Computed values

AlBAs2 (P3m1, no. 156); HSE06 hybrid DFT; calculated direct gap Eg,dir 1.031 eV
InGa2BN4 (P3m1, no. 156), at p = 8 GPa; GW (G0W0@PBEsol); calculated direct gap Eg,dir 1.917 eV
Na3OI (Pm-3m, no. 221), -2.4% (001) biaxial strain; RPBE; calculated direct gap Eg,dir 2.012 eV
Ba2HfZrO6 (P4/mmm), at 1.5 GPa; GLLB-SC; calculated direct gap Eg,dir 6.482 eV
GaAl2PAs2 (P3m1, no. 156), [0001] axis strained uniaxially by -1%; HSE06@PBE; calculated direct gap Eg,dir 2.223 eV
GaAl2P3 (P3m1, no. 156), (11-20) plane strained biaxially by -1.5%, remaining dimensions unchanged; HSE06@PBE; calculated direct gap Eg,dir 3.021 eV
cinnabar-type HgSe (P3121), +4.5% biaxial strain in the (10-10) plane, other dimensions held; DFT-LDA; calculated direct gap Eg,dir 0.819 eV [expt.: unstrained HgSe (F-43m): band gap 0.0 eV (zero-gap material)]
In2SeS, sheet; GGA-PBE; calculated direct gap Eg,dir 1.599 eV
BiSbTe3 (R3m, no. 160); PBE+D3(BJ) (remark: doubtful: the gap is so narrow that the bands may be crossed or inverted); calculated direct gap Eg,dir 0.079 eV
CdZn3O4 (Cm, no. 8); HSE06@PBE; calculated direct gap Eg,dir 1.922 eV [expt.: CdZn3O4 (alloy, P63mc): band gap 2.46 eV (film, near-band-edge luminescence)]
yttrium niobate (P2/c, no. 13), input structure: Pc, No. 7; GGA-PBE; calculated direct gap Eg,dir 3.705 eV [expt.: YNbO4 (C2/c): optical gap 4.4 eV (luminescence excitation spectrum)]
ScPb2TaO6 (Pmm2); HSEsol; calculated direct gap Eg,dir 3.730 eV
Cs4Au6S5 (P31m), at 1 GPa; GGA-PBEsol; calculated direct gap Eg,dir 2.177 eV
cuprite (cuprous oxide), -1.2% (110) biaxial strain; GGA-PBEsol; calculated direct gap Eg,dir 0.530 eV [expt.: unstrained Cu2O (Pn-3m): band gap 2.1 eV (direct)]
AlLuO3 (P3m1); HSE06 hybrid DFT; calculated direct gap Eg,dir 4.896 eV
HgSnCO (R3m, no. 160); HSE06 hybrid DFT; calculated direct gap Eg,dir 0.314 eV